DFT results

HP3-SiS2(112) slab; r2SCAN+rVV10; surface formation energy 0.80 J/m2
O6 Rb12 W1 in R-3; r2SCAN; theoretical band-gap energy 0.00 eV
S1 Sb1 in P-3m1, temperature: 300; scattering in proportion to the density of states in r2SCAN with spin-orbit coupling; thermopower of the undoped material at 300 K with DOS-proportional scattering -109 μV/K
Ba6 O8 Zr1 in Fm-3m; r2SCAN+rVV10; largest longitudinal-mode acousto-optic figure of merit 1.34 10⁻¹⁵ s³/kg; largest Brillouin scattering figure of merit n⁷p²/ρv 54.9 10⁻⁹ m² s/kg; pressure coefficient of the mean refractive index 2.46 10⁻³ per GPa; maximum stress-optic constant C 5.00 per TPa
orthorhombic PtSi in Pnma; r2SCAN; average volume per atom 15.1 Å3/atom; vs measured: volume 14.79 Å³/atom (diffraction)
Cu3Ge in P63/mmc; r2SCAN; heat of formation 0.02 eV atom⁻¹
anti-rutile Ti2N(210) slab; r2SCAN; surface formation energy 2.41 J/m2
CuTa3O8 in P21/c; r2SCAN; heat of formation -2.75 eV atom⁻¹
B1 F6 N1 O1 in P1; r2SCAN+rVV10; heat of formation -1.67 eV atom⁻¹
Al2 Au1 Cu1 Te4 in I-42m, temperature: 300; r2SCAN; largest eigenvalue of κ_lat (r2SCAN, phonon BTE, T = 300 K) 1.27 W/(m K); isotopically pure average lattice thermal conductivity at 300 K (r2SCAN, BTE) 1.11 W/(m K); four-phonon (4ph) share of scattering among the phonons responsible for heat transport at 300 K from the Peierls–Boltzmann equation in r2SCAN 24.0 %; cutoff MFP giving half of the total lattice thermal conductivity at 300 K by the BTE with the r2SCAN meta-GGA 7.6 nm; aa component of the lattice thermal conductivity tensor at 300 K (BTE with r2SCAN force constants) 1.27 W/(m K); phonon thermal conductivity along b at 300 K from r²SCAN Boltzmann transport calculations 1.27 W/(m K)
Nb3 O8 V3 in Pmn21; r2SCAN+U; largest local moment 2.19 μB; saturation magnetisation μ_0M_s 0.00 T; E(lowest non-FM order) − E(FM) -140 meV per magnetic atom
Be3 Ru1(001) slab in Pmmn; r2SCAN; vacuum work function 4.75 eV
La1 Ru1 Si3 in Cmmm; r2SCAN; average volume per atom 19.4 Å3/atom
B1 Re1 W1(100) slab in Ima2; r2SCAN; vacuum work function 5.04 eV
P2 Sn2 Sr1(0001) slab in R-3m; r2SCAN; ionisation energy 3.91 eV
O5 V2 in P42/mbc; r2SCAN+U; low-frequency dielectric constant 24.9; vs measured: O5 V2 (Pmmn): static permittivity 13.8